α-quartz SiO2 [P3121], -1% biaxial strain in the (0001) plane
functional: r²SCAN+rVV10
CBM effective mass: 0.49 m₀
expt.: SiO2 (amorphous): electron mass 0.5 m_e (film, tunnelling effective mass, thermally grown thin oxide, Fowler-Nordheim tunnelling)

TiN [I4/mmm, No. 139], P = 10 GPa
functional: DFT-PBEsol
V/N: 9.0 Å^3/atom
expt.: TiN (Fm-3m) at ambient pressure: volume 9.49 Å³/atom (diffraction)

cubic perovskite RbCdF3
functional: DFT-PBEsol
remark: without LO-TO splitting
highest phonon wavenumber at q = 0 (without LO–TO splitting): 411 cm⁻¹

Ni3Al7 [Im-3m, No. 229]
functional: EAM (force field)
isotropic shear modulus μ (Hill approximation): 10.62 GPa
aggregate Young's modulus Y (VRH): 30.69 GPa
C11: 111.2 GPa
C12: 84.03 GPa
C44: 8.99 GPa